Crystal  Symmetry  Theory  Remark  Result  measured
Y₃Co₁₃C₂  No. 191  GGA-PBE  -  enthalpy of formation -0.14 eV per atom  -
YTaO₄  No. 115  GGA-PBEsol  -  calculated energy gap 2.32 eV  YTaO4 (P2/c): optical gap = 5.1 eV (at an unstated temperature, from absorption and luminescence, on a powder)
LuAl₂GaO₆  No. 146  r²SCAN  without LO-TO splitting  highest phonon wavenumber at q = 0 (without LO–TO splitting) 721 cm-1  -
VHI  No. 194  LDA  -  electronic DOS in a window of about ±0.2 eV centered on the Fermi energy 1.252 states/eV per atom; spin polarisation of the electronic states near the Fermi level 100 %; highest spin magnetic moment among all atomic sites 2.544 μ_B  -